First-principles data

Calculations on Ca3Mg2Ni13 (R-3m) with DFT-r2SCAN yield a maximum atomic magnetic moment μ_max of 0.53 Bohr magnetons, a spontaneous magnetization of 0.21 T, a magnitude of the spin polarization at the Fermi level of 40 % and an energy of the lowest non-ferromagnetic order relative to the ferromagnetic state of 21 meV per magnetic atom.
Calculations on SrMg₂Ag (#63) with DFT-r2SCAN yield a calculated band gap Eg of 0.00 eV.
With band alignment in G0W0 (on r2SCAN's bands), we obtain for the (01-11) surface of Rb3NaW2O8 (P-3m1) (remark: about 1.7 eV more on a face of like energy) an IP (G0W0) of 7.04 eV and a depth of the G0W0 conduction band minimum below the vacuum level at the most stable surface of -0.68 eV.
With revTPSS, we obtain for TaNbC (#156) a total magnetic moment per atom of 0.00 μB/atom.
With DFT-r2SCAN, we obtain for ordered Mg₀.₈Hg₀.₂S (#160) an interband spacing to the next-higher band at the electron band edge of 1.73 eV, a smallest energy separation to the next band among states near the valence band maximum of 0.00 eV, a smallest principal effective mass of holes of 0.72 mₑ, a depth of the highest opposite-spin valence state below the valence band maximum of 0.00 eV and a splitting between the top two valence bands at the VBM of 0.00 eV.
Calculations on Sc3Rh3SiP2 (P-62m) with DFT-r2SCAN yield a mean atomic volume of 15.2 A^3/atom.
Calculations on V₁₂MnGe₃ (#47) with DFT-r2SCAN yield a mean atomic volume of 13.2 A^3/atom.
Calculations on Pd₃Bi₂S₂ (#12) with r2SCAN+rVV10 yield a shear elastic modulus of 16 GPa and a tensile modulus of 44 GPa.
Calculations on Ti₆ON₂ (#162) with DFT-r2SCAN yield an incompressibility of 193 GPa.
Calculations on La₄Zr₃O₁₂ (#148) with DFT-r2SCAN yield a total magnetic moment per atom of 0.00 μB/atom.
With DFT-r2SCAN, we obtain for Sc5Te8 (C2/m) a total magnetic moment per atom of 0.00 μB/atom.
With DFT-r2SCAN, we obtain for Cr₃MnAl₂ (#99) a ΔHf of -0.15 eV/atom.
Calculations on Hg₈Cd₇NbTe₈S₈ (#1) with r2SCAN+rVV10 yield a ΔHf of -0.34 eV/atom.
Calculations on Fe₄Ni (#166) (elements: metals) with DFT-r2SCAN yield a lowest E_f (antisite pair) of -0.07 eV.
Calculations on Al₂Se₂S (#9) with r2SCAN+rVV10 yield a ΔHf of -1.07 eV/atom.
Calculations on Ca₂Zn₁₂Al₅ (#166) with DFT (LDA) yield a mean atomic volume of 15.6 A^3/atom.
Calculations on mertieite (Pd₈Sb₃) with DFT-r2SCAN yield a mean atomic volume of 16.7 A^3/atom. In the lab, Pd8Sb3 (R-3c) shows a volume of 16.37 Å³/atom (diffraction).
Calculations on Ca₄NF₅ (#71) with DFT-HSE06 yield a calculated band gap Eg of 3.59 eV.
Calculations on Cu16Fe8IrSi7Se32 (C2) with DFT-r2SCAN yield a mean atomic volume of 21.0 A^3/atom.
Calculations on the (110) surface of Sc4Ni3Ru (P4/mmm) (no spin) with DFT-r2SCAN yield a vacuum work function of 3.79 eV.
Calculations on CaBi₂Se₄ (#166) with DFT-HSE06 yield a mean atomic volume of 30.4 A^3/atom.
With DFT-r2SCAN, we obtain for CsNbN₂ (#227) an interband spacing to the next-higher band at the electron band edge of 0.00 eV, a smallest energy separation to the next band among states near the valence band maximum of 0.00 eV, a smallest principal effective mass of holes of 0.57 mₑ, a highest hole effective mass in any crystal direction of 0.57 mₑ, a depth of the highest opposite-spin valence state below the valence band maximum of 0.00 eV and a splitting between the top two valence bands at the VBM of 0.87 eV.
Calculations on YAuSn (P63mc) with r2SCAN+rVV10 yield an incompressibility of 91 GPa.
With a fit to the RPA's screening (on r2SCAN's bands), we obtain for inverse spinel magnesium gallate (#74) a range-separation parameter of 1.47 Å⁻¹.
With DFT-r2SCAN, we obtain for cubic PbTiO3 (Pm-3m) a high-frequency dielectric constant ε∞ (r2SCAN) of 7.58. Experiment gives PbTiO3 (P4mm) an electronic permittivity of 6.25.
Calculations on the (001) surface plane of Ni₆InTe₂ (#107) with DFT-r2SCAN (remark: on the NiTe side of (001), next to Ni) yield a ΔE‡_diss(H₂*, r²SCAN) of 1.72 eV, an energy barrier for dissociating gaseous H₂ on the surface (r²SCAN) of 1.594 eV, a final-state energy for H₂ dissociation onto adjacent sites (r2SCAN) of 0.26 eV and a transition-state energy ETS for dissociative adsorption of H₂ (r²SCAN) of 1.59 eV.
Calculations on MgIn2GeN4 (I-42m) with DFT-r2SCAN yield an electron effective mass of 0.15 mₑ.
With DFT-r2SCAN, we obtain for the (001) surface plane of Mn₅Co₆Al (#65) a surface energy γ of 2.30 J/m^2.
Calculations on the (151) surface plane of MnPt₅ (#65) with DFT-r2SCAN yield a surface energy γ of 2.01 J/m^2.
With r2SCAN+rVV10, we obtain for La16TiPd15Sb32 (I-42m) a shear elastic modulus of 31 GPa and a tensile modulus of 80 GPa.
With DFT-r2SCAN, we obtain for the (001) surface plane of β′-molybdenum(VI) oxide (#14) a VBM depth below vacuum of 8.03 eV. As measured, MoO3 (Pnma) has an ionisation energy of 9.5 eV.
Calculations on the (110) surface plane of BiIn₃Te₂ (#139) with DFT-r2SCAN yield a vacuum work function of 4.34 eV.